First-principles data

Compound	Space group	System	Theory	Remark	Result	experiment
anatase-type tin(IV) oxide	-	-	DFT-PBEsol	-	cell parameter a 4.015 angstrom; cell parameter along the c axis 10.26 angstrom; density 6.051 g/cm³; mean nearest-neighbour distance 2.065 angstrom; shortest center-to-vertex distance in the O coordination polyhedron 2.065 angstrom; distance from O to its farthest first-shell neighbor 2.083 angstrom	SnO2 (tetragonal, hexagonal or orthorhombic): density = 6.95 g/cm³
SiSn	P63mc	+2% uniaxial strain along [1-100]	DFT-PBE	-	strain energy 3.241 meV per atom; σ (uniaxial, tension positive) 1.837 GPa	-
HfZrO4	P-4m2	-	HSE06@PBE	-	calculated minimum direct band gap 6.404 eV	-
germanium(II) sulfide	P63mc, hexagonal	-	PET-MAD-S 1.6 (machine-learned potential)	-	ΔE relative to the B1 phase 123.5 meV per atom	-
NbSiO4	I41md, tetragonal	-	DFT (r2SCAN)	-	density 5.259 g/cm³; mean nearest-neighbour distance 1.798 angstrom; cell parameter a 6.234 angstrom; cell parameter along the c axis 6.013 angstrom; ⟨d⟩ from the Nb site to its 6 NNs 2.037 angstrom	-
Cd2GeSiO6	R3, rhombohedral	-	DFT-PBEsol	without LO-TO splitting	highest-frequency Γ mode without LO–TO splitting 716 cm⁻¹	-
ordered Mg0.5Zn0.5O	Pm, monoclinic	-	rigid-ion Morse (force field)	-	volume per atom 12 Å³/atom	-
Bi2MnTe4	R-3m, rhombohedral	uniaxially strained by +4.5% along [11-20]	DFT (LDA)	not the ground state	calculated band-gap energy 0.2 eV	unstrained Bi2MnTe4 (R-3m): band gap = 0.17 eV (single crystal, 30 K, infrared interband onset)